NaClF2 (P6_3/mmc, #194) by DD-r2SCANH => theoretical energy gap 7.4 eV
Ge3S5Se (Cm, #8), (001) biaxial strain, ε = +3% by r2SCAN+rVV10 => average volume per atom 21 Å³ per atom
Na2Pb2S3 (C2/m, #12) by PET-OMAD-S (machine-learned potential) => polycrystalline shear modulus in the Voigt-Reuss-Hill approximation 12.18 GPa, polycrystalline Young's modulus (Hill) 31.14 GPa, isotropic Poisson ratio (VRH) 0.279, polycrystalline longitudinal sound velocity 2.919 km/s, polycrystalline transverse sound velocity 1.617 km/s, Debye temperature ΘD from the average sound velocity 175.9 K
SrGeF6 (R-3m) by DFT (PBEsol) => electron effective mass 0.58 mₑ
OsTeSe (Pmn2_1, #31) by evGW@r2SCAN => theoretical energy gap 0.8 eV
VPdGeSi (Pmn2_1, #31) by PBEsol+DMFT => largest screened d-shell local moment in the paramagnetic phase 0.753 Bohr magnetons, max. d-shell μ_inst 2.044 Bohr magnetons, effective mass enhancement 1.599
YPt3P (I4mm) by DFT (PBEsol) => bulk resistivity at room temperature 22 micro-ohm cm
CsNCO (R3m, #160) by MACE-MPA-0 (machine-learned potential) => frequency of the lowest Γ-point optical mode (negative values denote imaginary frequencies) 86.82 cm^-1
AgAl (P4_2/mmc, #131) by HSE06 hybrid DFT => average volume per atom 17 Å³ per atom; vs experiment: AgAl (R-3m): volume = 17.18 Å³/atom (diffraction)
Sm6Zn2CuAl3 (Cmmm, #65) by HSE06 hybrid DFT => electronic density of states near the Fermi level (within about 0.4 eV) 0.966 states/eV per atom, spin polarisation near the Fermi level 47.86 %, maximum atom-resolved spin moment 5.506 Bohr magnetons
RbBe3ZnPAs2 (Pmm2, #25) by mBEEF => electron effective mass 0.29 mₑ
SrZnO2 (Cmcm) by rigid-ion Morse (force field) (remark: doubtful: the cell is unstable against strain in DFT) => polycrystalline shear modulus in the Voigt-Reuss-Hill approximation 30.76 GPa, polycrystalline Young's modulus (Hill) 83.51 GPa, isotropic Poisson ratio (VRH) 0.357, polycrystalline longitudinal sound velocity 5.015 km/s, polycrystalline transverse sound velocity 2.364 km/s, Debye temperature ΘD from the average sound velocity 329.0 K
RbSrSbCl6 (P312, #149) by r2SCAN meta-GGA => frequency of the lowest Γ-point optical mode (negative values denote imaginary frequencies) 19.03 cm^-1
ScTiAuGa (P4mm), on the lattice of ScTiIrGa by r2SCAN meta-GGA => ρph(300 K) in the ab plane 36.65 micro-ohm cm, ρc (phonon-limited, 300 K) 55.97 micro-ohm cm, electron-phonon coupling parameter 0.473, electron mean free path at room temperature 3.390 nm
HfHgCu4 (F-43m, #216) by r2SCAN-L => ΔHf -0.1 eV atom⁻¹
Ba8SbAs3 (Amm2) by rVV10 (remark: doubtful: it includes the strain energy of another functional's geometry) => ΔHf -0.9 eV atom⁻¹